Calculated properties

## ZnSnO₂ in Imma, under 2 GPa pressure
PBE results
volume: 17 Å^3/atom

## WPt in Pmma
r²SCAN results
volume: 15 Å^3/atom

## Ag3In4Sn in Pm, -1% uniaxial strain along [001]
LDA results
volume: 22 Å^3/atom

## TiSiO4 in P2
LDA+U results
volume: 16 Å^3/atom

## Sr₂TiRuO₆ in P4/mmm, biaxial ε∥ = +1.2%, (100) plane
PBEsol results
remark: doubtful
volume: 12 Å^3/atom

## Li₄AsH in I4₁/a, ε_[001] = -1.5%, uniaxial
revPBE results
volume: 16 Å^3/atom

## MgZn₅O₆ in P3m1, biaxial ε∥ = -1%, (0001) plane
rigid-ion Morse (force field) results
volume: 12 Å^3/atom

## Sn2Ge5Si in R3m
GFN1-xTB (tight binding) results
volume: 26 Å^3/atom

## AlZrCN in P4/mmm, biaxial ε∥ = +1.5%, (001) plane
PET-OMAD-S (machine-learned potential) results
volume: 11 Å^3/atom

## SrHF (strontium hydride fluoride) in F-43m
PET-MAD-S 1.6 (machine-learned potential) results
volume: 16 Å^3/atom

## WMoS2Se2 in P-6m2, +2% biaxial strain in the (0001) plane
PET-OMat-S+D3(BJ) (machine-learned potential) results
volume: 19 Å^3/atom

## orthorhombic Ba2SiO4 in Pnma, at 8 GPa
PBEsol results
volume: 15 Å^3/atom
experiment: Ba2SiO4 (Pnma) at ambient pressure: volume = 15.84 Å³/atom (diffraction)

## Fe₂Co₃Ni₃ in P4mm, biaxial ε∥ = +3%, (001) plane
MACE-MPA-0 (machine-learned potential) results
volume: 11 Å^3/atom

## WCu in P4/nmm
EAM (force field) results
remark: doubtful: it relaxed to a cell whose proportions differ from the given one's by over 8%
volume: 15 Å^3/atom

## ZrGeO₄ (zirconium orthogermanate) in P4/nbm
rigid-ion Morse (force field) results
volume: 10 Å^3/atom
experiment: ZrGeO4 (I41/a): volume = 10.41 Å³/atom (diffraction)

## Ge3Si in P3m1
PET-OMAD-S (machine-learned potential) results
volume: 22 Å^3/atom